Task: estimate the HSE result for Rb2PbSe2 (space group P21/c).
Answer: calculated band gap 2.05 eV

Q: What does r²SCAN+U give for SrNiF4 (space group Cmc21)?
A: The calculated band gap is 5.24 eV.

Q: What does G0W0 with spin-orbit coupling give for LaBi5O9 (space group Cm)?
A: The calculated band gap is 2.82 eV.

Task: estimate the r²SCAN result for ZrTiSb (space group I4/mmm) (treated as non-magnetic).
Answer: calculated band gap 0.00 eV

Q: What does B3LYP give for Ba3MoN4 (space group Pbca)?
A: The calculated band gap is 3.16 eV.

Task: estimate the HSE result for Rb3HTe (space group Pm-3m).
Answer: calculated band gap 3.56 eV

Task: estimate the r²SCAN result for TaMnPt6 (space group P4/mmm).
Answer: calculated band gap 0.00 eV

Experimentally, SnP2S6 (R3) has a band gap of 2.3 eV (layered rhombohedral R3, single crystal, UV-Vis-NIR transmission).
Task: estimate the r²SCAN+rVV10 result for SnP2S6 (space group R3).
Answer: calculated band gap 1.56 eV

Task: estimate the r²SCAN result for Ag3MoO3F3 (space group R3).
Answer: calculated band gap 2.13 eV

Task: estimate the HSE result for Co2Sc2O3Se2 (space group Immm).
Answer: calculated band gap 0.32 eV

In the lab, Cu2ZnSiTe4 (I-42m) shows a band gap of 1.47 eV (tetragonal).
Task: estimate the DD-RSH-CAM with spin-orbit coupling result for stannite-type Cu2ZnSiTe4.
Answer: calculated band gap 0.96 eV

Q: What does HSE give for CuScSe2 (space group Pnma)?
A: The calculated band gap is 1.74 eV.